Computed values

compound; symmetry; case; measured; theory; remark; result
orthorhombic RbPbI2Br; Pmmm, no. 47; at 1.5 GPa; -; revTPSS; -; electron effective mass 0.25 electron masses
MnFeC2O6; R-3; -; -; r2SCAN+rVV10; -; magnetic moment 0.10 μB per atom
MgCdTe2; P-4m2; -2.4% uniaxial strain along [001]; -; PET-OMat-S (machine-learned potential); -; lowest optical phonon at the zone centre (negative if imaginary) 44.30 cm⁻¹
CdAl2O4; Imma; -; -; SevenNet-l3i5 (machine-learned potential); without LO-TO splitting; highest zone-center phonon 700 cm⁻¹
tetragonal AgLi2F3; I4/mmm, no. 139; -; -; PET-MAD-S 1.6 (machine-learned potential); -; formation energy -2.34 eV per atom
rhombohedral InGaO3; R3c, no. 161; constrained to the InAlO3 lattice; unstrained InGaO3 (β-Ga2O3 type, C2/m): band gap = 3.3 eV (approximate); DFT (PBE); -; computed smallest direct gap 2.216 eV
triclinic ordered Sc0.2Ga0.4Al0.4N; P-1, no. 2; -; -; DFT (PBE); -; "density 5.316 g/cm³; mean distance to the nearest neighbour 2.058 Å; lattice constant a 5.205 Å; lattice constant b 6.004 Å; lattice constant c 6.735 Å"
trigonal CdSiN2; P3m1, no. 156; constrained to the ZnSiN2 lattice; -; DFT (PBE); without LO-TO splitting; highest zone-center phonon 1210 cm⁻¹
Hf4CN2; I-4m2; -; -; DFT (PBE); -; density of states within about 0.2 eV of the Fermi level 0.579 states/eV per atom
cubic Ca3AsI3; Pm-3m, no. 221; -; -; DFT-LDA; -; "birefringence (extraordinary less ordinary index) 0.000; lowest optical phonon at the zone centre (negative if imaginary) 23.73 cm⁻¹"
monoclinic LiGaSiO4; C2/m, no. 12; at 12 GPa; LiGaSiO4 (R3) at ambient pressure: volume = 11.64 Å³/atom (diffraction); DFT (PBEsol); -; volume 8.8 Å³ per atom
trigonal Co4Ag3Al7; P3m1, no. 156; -; -; SevenNet-l3i5 (machine-learned potential); -; lowest optical phonon at the zone centre (negative if imaginary) 24.78 cm⁻¹
monoclinic ordered Ga0.5Al0.5N; Cm, no. 8; -; -; DFT (PBE); -; "shortest distance from N to its first shell of neighbours 1.905 Å; longest distance from N to its first shell of neighbours 1.983 Å"
tetragonal ordered HfGe0.5Si0.5O4; I-4, no. 82; -; -; DFT (PBE); doubtful; hole mass (harmonic mean over directions) 1.467 m_e
rhombohedral Y2MnAlO6; R-3, no. 148; -; -; PET-OMat-S (machine-learned potential); -; lowest optical phonon at the zone centre (negative if imaginary) -512.7 cm⁻¹
HfTa2C3; I4/mmm; -0.8% uniaxial strain along [100]; -; DFT (PBEsol); -; "lattice constant c 13.47 Å; density 14.15 g/cm³; mean distance to the nearest neighbour 2.228 Å; shortest distance from Hf to its first shell of neighbours 2.241 Å; longest distance from Hf to its first shell of neighbours 2.273 Å; mean transverse strain 0.195 %"
orthorhombic Zr2Nb3CN4; Immm, no. 71; -2% (001) biaxial strain; -; MACE-MPA-0 (machine-learned potential); -; volume 11.5 Å³ per atom
tetragonal CaTiO3; P4mm, no. 99; constrained to the PbTiO3 lattice; "unstrained CaTiO3 (Pnma): electronic permittivity = 6 (square of refractive index); unstrained CaTiO3 (orthorhombic, Pnma): refractive index = 2.33 (at 589 nm); unstrained CaTiO3 (perovskite, Pnma): size of the birefringence = 0.017 (at 589 nm)"; DFT-LDA; -; "lowest optical phonon at the zone centre (negative if imaginary) 121.1 cm⁻¹; mean electronic relative permittivity 5.461; long-wavelength refractive index (mean over directions) 2.337; birefringence (extraordinary less ordinary index) -0.134"
zinc blende GaBi; -; at 1 GPa; -; DFT (PBE); without LO-TO splitting; highest zone-center phonon 176 cm⁻¹
orthorhombic TiMo2CrB4; Amm2, no. 38; -1% (100) biaxial strain; -; DFT (PBE); -; "density of states within about 0.2 eV of the Fermi level 0.558 states/eV per atom; energy relative to the unstrained cell 3.876 meV/atom; mean in-plane stress, positive in tension -6.155 GPa"
trigonal Pt6GeSi2; P31m, no. 157; at 4 GPa; -; MS2; doubtful; volume 14.4 Å³ per atom
hexagonal HfMoN2; P-6m2, no. 187; +2.4% (11-20) biaxial strain; -; PET-OMat-S (machine-learned potential); -; volume 11.4 Å³ per atom
trigonal GaBP2; P3m1, no. 156; -1.6% (0001) biaxial strain; -; PBE+D3(BJ); without LO-TO splitting; highest zone-center phonon 718 cm⁻¹
trigonal AuCu3In4; P3m1, no. 156; -; -; MACE-MPA-0 (machine-learned potential); -; "elastic constant C11 50.31 GPa; elastic constant C12 47.45 GPa; elastic constant C13 61.71 GPa; elastic constant C33 102.8 GPa; elastic constant C44 1.43 GPa"
ordered HfSSe0.5Te0.5; -; 2D form, biaxial in-plane strain ε = -2.4%; -; DFT (PBEsol); doubtful; work function 5.00 eV
tetragonal GaS; I4/mcm, no. 140; -; GaS (P63/mmc): formation enthalpy = -210 kJ/mol (298 K, thermochemical tables); DFT-LDA; -; formation energy -0.55 eV per atom
Pt; Fm-3m; -; bulk modulus = 278 GPa; SCAN; -; bulk modulus 297 GPa
rhombohedral ordered In0.5Ga0.5Se; R3m, no. 160; -; -; PBE+D3; doubtful: the gap is so narrow that the bands may be inverted; electron effective mass 0.06 electron masses
Pb2SnS3; P-3m1; -; -; DFT (PBEsol); doubtful; "shear modulus (Hill average) 33.27 GPa; Young's modulus (Hill average) 84.21 GPa; elastic constant C11 102.0 GPa; elastic constant C12 30.87 GPa; elastic constant C13 46.61 GPa; elastic constant C33 86.53 GPa"
monoclinic Na2CoGaO4; C2/m, no. 12; uniaxial strain ∥ [010]: +0.8%; -; DFT (PBEsol); -; computed smallest direct gap 1.100 eV
SiSn; I-4m2; -; -; r2SCAN meta-GGA; -; volume 21.6 Å³ per atom
orthorhombic ordered In0.8Ga0.2Sb; Imm2, no. 44; uniaxial strain ∥ [001]: -2.4%; unstrained In0.8Ga0.2Sb (alloy, F-43m): band gap = 0.23 eV (polycrystal, 300 K, electrical and optical); r2SCAN meta-GGA; doubtful: the gap is so narrow that the bands may be crossed or inverted; computed band gap 0.03 eV